We ran r²SCAN on K2 Ni1 Te2 in Immm and found that its r2SCAN band gap without spin-orbit coupling is 0.62 eV. When Cl1 Na2 O2 in C2/m is calculated with r²SCAN, the magnitude of the Cl quadrupole coupling constant is 1.37 MHz, the highest Cl NQR frequency is 0.703 MHz, the V$_{zz}$ at the O nucleus is -25.2 ×10²¹ V/m², the electric field gradient asymmetry η at the oxygen nucleus is 0.85, the magnitude of the O quadrupole coupling constant is 15.6 MHz and the highest O NQR frequency is 4.22 MHz. When Co3 Se8 Ta2 in Pbam is calculated with r²SCAN, the V$_{zz}$ at the Ta nucleus is -13.9 ×10²¹ V/m², the electric field gradient asymmetry η at the tantalum nucleus is 0.06, the magnitude of the Ta quadrupole coupling constant is 1064 MHz and the highest Ta NQR frequency is 228 MHz. We ran r2SCAN+U on Co2 O7 Pt2 in Fd$\bar{3}$m and found that its reflectance dip wavelength is 590 nm and its reflectivity at the dip is 12 %. We ran r²SCAN on Mg1 Ni6 Sn6 in P6/mmm and found that its V/N is 16 Å3/atom. We ran r2SCAN+rVV10 shifted to the HSE06 gap on Cr1 S4 Sn1 Tl1 in Pm and found that its zero-frequency electronic refractive index is 2.72, its optical permittivity ε$_{opt}$ is 7.40, its 589 nm refractive index is 3.09, its long-wavelength birefringence is 0.096, its Δn at 589 nm is 0.158 and its direct absorption onset at α = 1 μm⁻¹ is 2.27 eV. When NiPt2Zn8 in Immm is calculated with r²SCAN, the ΔE$_{f}$ is -0.3 eV/atom. We ran r²SCAN on C1 In1 Mn3 in Pm$\bar{3}$m and found that its magnetization M is 0.0 Bohr magnetons per atom. When As1 Cd1 Cs1 O4 in R$\bar{3}$ is calculated with r²SCAN, the energy above the ground-state hull is 0.0 meV/atom, the crystal binding energy relative to isolated atoms is 3.92 eV/atom and the mass per unit volume is 4.84 g/cm^3. When Ba1 Br1 Co1 O2 in Cmcm is calculated with r2SCAN+U, the Br 4p electron count per atom (filled states) is 5.8 and the barycentre of the filled part of the Br 4p band referenced to the valence band edge E$_{v}$ is -1.20 eV. We ran r2SCAN+U on A-site-ordered perovskite BiCu$_{3}$Cr$_{4}$O$_{12}$ and found that its density of states at the Fermi level with spin-orbit coupling is 0.21 per eV per atom. We ran r2SCAN+U on CuNiCrO4 in Imma and found that its shortest Cu–O bond length is 1.93 Å, its shortest Cr–O bond length is 1.94 Å and its shortest Ni–O bond length is 1.98 Å. When Na2InNpCl6 in R3 is calculated with r2SCAN+U, the saturation magnetic polarisation J$_{s}$ is 0.16 T. When Au1 Sb2 Sm1 in P4/nmm is calculated with r2SCAN+rVV10, the imaginary dielectric function ε$_{2}$ (interband only) at 0.5 eV is 23, the imaginary dielectric function ε$_{2}$ (interband only) at 0.75 eV is 23, the imaginary dielectric function ε$_{2}$ (interband only) at 1 eV is 19, the imaginary dielectric function ε$_{2}$ (interband only) at 1.25 eV is 20, the imaginary dielectric function ε$_{2}$ (interband only) at 1.5 eV is 21 and the imaginary dielectric function ε$_{2}$ (interband only) at 2 eV is 24. When Hf1 Te3 in Cmcm is calculated with r2SCAN+rVV10 (remark: elastically unstable), the single-crystal elastic constant C11 is 128 GPa, the single-crystal elastic constant C12 is 9.1 GPa, the single-crystal elastic constant C13 is 16.8 GPa, the single-crystal elastic constant C22 is 44.3 GPa, the single-crystal elastic constant C23 is 15.1 GPa and the single-crystal elastic constant C33 is 88.4 GPa. When Hf3 Pd5 in P4/mmm is calculated with r²SCAN, the ⟨q$_{Bader}$⟩(Hf) is 1.75 e and the ⟨q$_{Bader}$⟩(Pd) is -1.05 e. We ran r²SCAN on Ga2 Mg5 in Ibam and found that its volume-normalised absorption cross-section of a small spherical particle in water over 400–700 nm is 7.3 μm²/μm³ and its volume-normalised absorption cross-section of a small spherical particle in water over 700–1350 nm is 2.5 μm²/μm³. Experiment gives LaBi2O4Cl (P21/c) a band gap of 2.79 eV (powder, optical absorption edge). We ran HSE on LaBi2O4Cl in P4/mmm and found that its theoretical bandgap is 2.2 eV. When Rb2 Se2 in P$\bar{6}$2m is calculated with r2SCAN+rVV10, the V/N is 38 Å3/atom. When Sc6PTe3S2 in C2/m is calculated with r²SCAN, the Sc 3d electron count per atom (filled states) is 2.0, the centroid of the occupied Sc 3d PDOS (E$_{F}$ = 0) is -2.93 eV, the P 3p electron count per atom (filled states) is 4.0, the centroid of the occupied P 3p PDOS (E$_{F}$ = 0) is -3.78 eV, the Te 5s electron count per atom (filled states) is 1.7 and the centroid of the occupied Te 5s PDOS (E$_{F}$ = 0) is -12.32 eV. When Al1 Mn1 Y1 in Imma is calculated with r²SCAN, the single-crystal elastic constant C11 is 137 GPa, the single-crystal elastic constant C12 is 33.3 GPa, the single-crystal elastic constant C13 is 35.5 GPa, the single-crystal elastic constant C22 is 148 GPa, the single-crystal elastic constant C23 is 35.9 GPa and the single-crystal elastic constant C33 is 134 GPa. When Cr1 Ge3 Y1 in P6$_{3}$/mmc is calculated with r²SCAN, the shortest Cr–Ge bond length is 2.51 Å, the shortest Ge–Ge bond length is 2.51 Å and the shortest Y–Ge bond length is 3.05 Å. When Au3 Sr1 Zn1 in I4mm is calculated with r²SCAN, the imaginary dielectric function ε$_{2}$ (interband only) at 3 eV is 5.2 and the imaginary dielectric function ε$_{2}$ (interband only) at 5 eV is 4.5. We ran r²SCAN on K4 O5 U1 in P$\bar{1}$ and found that its average QTAIM atomic volume of K is 19.9 Å³, its average QTAIM atomic volume of U is 14.7 Å³ and its average QTAIM atomic volume of O is 17.0 Å³.